First-principles data

In experiments on unstrained KLaS2 (R-3m), the volume is 28.79 Å³/atom (300 K, diffraction). Within DFT (PBEsol), KLaS2 (R-3m) (+1.5% uniaxial strain along [1-100]) is found to have a volume of 28.4 Å³/atom.
C₂N₂ (cyanogen) (Pbca) (3 GPa) was studied in RS-DDH, where its calculated smallest direct gap equals 7.310 eV.
Within v2-sregTM, Mn3FeAl4 (P4/mmm) (+1.5% biaxial strain in the (110) plane) is found to have a calculated band gap of 0.00 eV.
BiY₂Te (R3̄m) was studied in SevenNet-l3i5 (machine-learned potential) (remark: without LO-TO splitting), where its highest zone-center phonon frequency equals 117 cm-1.
Within DFT (PBEsol), GaCu₂BS₄ (I4̄) (+4.5% [100] uniaxial strain) (remark: without LO-TO splitting) is found to have a highest zone-center phonon frequency of 608 cm-1.
AlGa₂B₂P₅ (R3m) was studied in r²SCAN0+SOC, where its calculated smallest direct gap equals 2.459 eV.
RbCs₃Fr₂H₆ (Cm) was studied in hybrid DFT (HSE06), where its volume equals 32.6 Å³/atom.
Tl₂LaRbI₆ (R3) was studied in SevenNet-0 (machine-learned potential), where its lowest optical phonon at the zone centre (negative if imaginary) equals 17.72 cm⁻¹.